* ordered Zr0.5Ti0.5O2 (space group P2/c), (001)-oriented surface, 5.1 Å film: r²SCAN electron affinity χ 2.93 eV
* wurtzite MgSe (space group P63mc), (11-20) surface, 4.2 Å film: r²SCAN electron affinity χ 2.94 eV
* ordered MoSe0.5Te1.5 (space group P3m1), neutral Te vacancy (V_{Te}) (site 1 of 3), 24-atom cell, from the pure elements: rev-vdW-DF2 defect formation enthalpy ΔH_f 2.59 eV
* hexagonal BaVSe3: GGA-PBE lattice parameter along the a axis 7.009 Å, unit-cell edge length c 5.987 Å, theoretical density 5.545 g/cm3, nearest-neighbor distance averaged over all atoms 2.715 Å, average bond length from Ba to its 12 closest atoms 3.558 Å [experimental value: a = 6.999, c = 5.862 Å (diffraction)]
* L11 CoPt, (11-20)-oriented surface, 5.3 Å film: GGA-PBEsol density of states within about 0.2 eV of the Fermi energy 1.288 states/eV per atom, spin polarization around the Fermi energy -71.37 %, largest atomic spin magnetic moment 1.999 μ_B
* YSc2AlN4 (space group R3m): PET-MAD-S 1.6 (machine-learned potential) (remark: without LO-TO splitting) highest optical phonon frequency at Γ 703 1/cm
* wurtzite zinc telluride (space group P63mc), (11-20)-oriented surface, 6.5 Å film: HSE theoretical bandgap 2.85 eV [experimental value: ZnTe (P63mc): optical gap 3.13 eV (nanostructure, 1.5 nm, (11-20) face, UV-Vis absorption)]
* HgZnS2 (space group R3m), (11-20) surface, 5.9 Å film: r²SCAN valence band maximum below the vacuum level 6.07 eV
* ordered Hf0.5Ti0.5Si (space group P21/m), (010)-oriented surface, 7.4 Å film: DFT-LDA (remark: doubtful: it includes the strain energy of another functional's geometry) surface energy 2.23 J/m²
* titanium dioxide (space group Pnma), (010)-oriented surface, 3.7 Å film: RPBE+U (remark: doubtful: it includes the strain energy of another functional's geometry) surface energy 0.29 J/m² [experimental value: TiO2 (rutile, P42/mnm): mean surface energy 2.2 J/m² (surface enthalpy)]
* matlockite-type SrFCl (space group P4/nmm): GGA-PBE ε(0) 10.0 [experimental value: static permittivity 8.2 (in the basal plane)]
* wurtzite H4NF, (10-10)-oriented surface, 3.8 Å film: MACE-MPA-0 (machine-learned potential) surface energy 0.32 J/m²
* ZnGeCS (space group I212121): PBE0@PBE theoretical largest energy gap near the Fermi level 1.847 eV, theoretical energy gap between occupied and unoccupied states 1.847 eV
* α-titanium(III) oxide: GGA-PBE (remark: doubtful) density of states within about 0.2 eV of the Fermi energy 0.402 states/eV per atom
* ordered Sn0.25Ge0.75 (space group Pmn21), (100)-oriented surface, 6.3 Å film, hydrogen-capped: PET-OMat-S (machine-learned potential) surface energy γ relative to the bulk crystal and gas-phase H2 0.282 J/m²
* B27 titanium monosilicide, (001)-oriented surface, 10.0 Å film: GGA-PBE electron work function 4.08 eV